formula	symmetry	system	theory	result	measured
Sc3In2GaN6	P3m1	-	DFT (PBEsol)	theoretical lowest direct bandgap 1.271 eV	-
CdB2O4	Cccm	+0.8% uniaxial strain along [100]	HSE06 hybrid DFT	theoretical lowest direct bandgap 4.937 eV	-
monoclinic ordered Zr0.5Ti0.5O2	C2, no. 5	-1.5% biaxial strain in the (001) plane	DD-PBE0	theoretical lowest direct bandgap 4.659 eV	unstrained Zr0.5Ti0.5O2 (alloy, Pbcn): band gap 3.65 eV (diffuse reflectance at room temperature)
Na2PtI6	R-3	+3% uniaxial strain along [11-20]	HSEsol	theoretical lowest direct bandgap 1.958 eV	-
Ruddlesden–Popper K2SrTa2O7	-	at 6 GPa	HSE06 hybrid DFT	theoretical lowest direct bandgap 3.994 eV	-
trigonal Rb2KCl3	P-3m1, no. 164	-	r2SCAN+D3(BJ)	theoretical lowest direct bandgap 5.549 eV	-
orthorhombic ordered Si0.5Ge0.5	Pmma, no. 51	-	N12-SX	theoretical lowest direct bandgap 1.298 eV	-
HfSiO4	P-421m	-	GW (G0W0@HSE06)	theoretical lowest direct bandgap 5.478 eV	-
BaSrBiAsO6	R3	-	LC-ωPBE	theoretical lowest direct bandgap 9.309 eV; C11 179.4 GPa; C12 171.4 GPa; C13 117.9 GPa; C33 223.6 GPa; C44 23.90 GPa	-
InAlN2	R-3m	at 6 GPa	DFT (PBEsol)	theoretical lowest direct bandgap 2.459 eV	Al0.5In0.5N (alloy, wurtzite, P63mc): optical gap 2.56 eV (film, sputtered on sapphire, degenerate n-type 10^20-10^21 cm-3, Burstein-Moss shifted)
tetragonal MgIn2SnN4	I-42m, no. 121	on the lattice of MgGa2SnN4	GW (G0W0@r2SCAN)	theoretical lowest direct bandgap 1.907 eV	-
orthorhombic HfTi2Os3Al6	Imm2, no. 44	-	vdW-DF3-opt1	theoretical lowest direct bandgap 0.145 eV	-